DFT results

Formula  Space group  Case  Theory  Remark  Result  observed
GaNbO4  P2/c  -  PBEsol  -  transverse speed of sound in a polycrystal 3.641 km/s; elastic Debye temperature 553.5 K  -
PtAu3  Pm-3m  on the lattice of PtPd3  HSE06  without LO-TO splitting  highest zone-center phonon 213 cm⁻¹  -
CdGa2SiO6  R3  -  PBEsol  -  static dielectric constant 14.8  -
HfTi2Zn  P4/mmm  -  TM  -  volume 17.0 Å³ per atom  -
C2FNO  P-1  -  r2SCAN+D3(BJ)-ATM  -  static dielectric constant 2.7  -
CaGeTe2  Pm  -  PBEsol  -  lowest optical phonon at the zone centre (negative if imaginary) 43.52 cm⁻¹  -
RaSrSTe  R3m  +1% uniaxial strain along [0001]  r2SCAN  -  lowest optical phonon at the zone centre (negative if imaginary) 66.30 cm⁻¹; mean electronic relative permittivity 4.879; long-wavelength refractive index (mean over directions) 2.209; birefringence (extraordinary less ordinary index) 0.007  -
MnSbO2I  P21/m  -  PBEsol  not the ground state  shear modulus (Hill average) 16.86 GPa; Young's modulus (Hill average) 44.46 GPa; largest spin moment on one atom 4.113 μB; Poisson's ratio (Hill average) 0.319; longitudinal speed of sound in a polycrystal 3.405 km/s; transverse speed of sound in a polycrystal 1.757 km/s  -
Nb2TaVC2  Cm  -  PET-OMat-S (machine-learned potential)  without LO-TO splitting  highest zone-center phonon 695 cm⁻¹  -
InAlPAs  P3m1  +3% shear strain between [1-100] and [0001]  HSE06  -  computed band gap 1.69 eV  -
BaSrAg2Se3  Cm  -  HSE06  -  computed band gap 1.85 eV  -
3R-GaSe  -  +1.6% uniaxial strain along [1-100]  HSE06+D3  -  computed smallest direct gap 1.748 eV  unstrained GaSe (R3m): band gap 2.0 eV
NbO  Pm-3m  -1% uniaxial strain along [111]  HSE12s  -  density of states within about 0.2 eV of the Fermi level 0.217 states/eV per atom; energy relative to the unstrained cell 1.452 meV/atom; uniaxial stress, positive in tension -3.763 GPa  -
Ba2SrCl6  P-62m  -  r2SCAN+D3(BJ)-ATM  -  static dielectric constant 9.2  -
CuAu-type CuInSe2  -  -  HSE12s  -  computed band gap 0.90 eV  CuInSe2 (chalcopyrite, I-42d): band gap 1.02 eV (approximate)
RbI2  I4/mmm  -  HSE06  -  formation energy -1.19 eV per atom  -
Sr2CdBiSb  Cmc21  -  PBEsol  doubtful: the gap is so narrow that the bands may be inverted  electron effective mass 0.04 electron masses  -
Nb3W5  Im-3m  -  LDA  -  Poisson's ratio (Hill average) 0.315; longitudinal speed of sound in a polycrystal 5.281 km/s; transverse speed of sound in a polycrystal 2.743 km/s; elastic Debye temperature 363.5 K  -
Al6BAs7  R3m  -  PBEsol  -  elastic constant C13 41.11 GPa; elastic constant C33 160.1 GPa; elastic constant C44 36.62 GPa; Poisson's ratio (Hill average) 0.271; Vickers hardness (empirical estimate) 6.196 GPa; longitudinal speed of sound in a polycrystal 5.835 km/s  -
ordered Mg0.5Hg0.5S0.75Se0.25  P3m1  -  HSE06  -  density 5.156 g/cm³; mean distance to the nearest neighbour 2.512 Å; lattice constant a 4.152 Å; lattice constant c 13.48 Å; mean distance from the Hg site to its 4 nearest neighbours 2.584 Å  -
Rb2BaThS4  P2/m  -  PET-OMat-S+D3(BJ) (machine-learned potential)  -  bulk modulus 35 GPa  -
InGaBSb3  Cc  -  r2SCAN  -  lowest optical phonon at the zone centre (negative if imaginary) 49.51 cm⁻¹  -
Na3TaS2Se2  Fmm2  -  PBEsol  -  transverse speed of sound in a polycrystal 1.460 km/s; elastic Debye temperature 169.2 K  -
Al5As3Se3  Pmm2  -  HSE12s+SOC  -  computed band gap 2.05 eV  -
Y2Co2In  Immm  -  PBEsol  -  density of states within about 0.2 eV of the Fermi level 0.783 states/eV per atom; spin polarisation near the Fermi level 6.38 %; shear modulus (Hill average) 38.04 GPa; Young's modulus (Hill average) 101.1 GPa; largest spin moment on one atom 0.279 μB; Poisson's ratio (Hill average) 0.329  -
6H-SiC  P63mc  +2.4% biaxial strain in the (0001) plane  MEAM (force field)  -  energy relative to the unstrained cell 20.84 meV/atom; mean in-plane stress, positive in tension 12.96 GPa  -
Pb3SeTe2  Immm  +1% biaxial strain in the (001) plane  HSE06  -  computed band gap 0.93 eV  -
Y3Zr3Sb2As4  P-1  -  r2SCAN+SOC  doubtful: it includes the strain energy of another functional's geometry  formation energy -1.37 eV per atom  -
hexagonal CdTe  -  at 2 GPa  PBEsol  doubtful: two programs disagree under PBEsol  lattice thermal conductivity along the c axis at 300 K 4.074 W/(m K)  CdTe (zincblende, F-43m) at ambient pressure: thermal conductivity 0.06 W/(cm K)
ordered CdSe0.4Te0.6  R3m  -  MS1  -  computed smallest direct gap 0.531 eV  -
HfTaCu  P4/mmm  -  PET-OMat-S (machine-learned potential)  -  volume 17.5 Å³ per atom  -
AgInTe2O8  C2/m  +3% biaxial strain in the (001) plane  HSE06  -  computed smallest direct gap 1.990 eV; energy relative to the unstrained cell 7.325 meV/atom; mean in-plane stress, positive in tension 2.224 GPa  -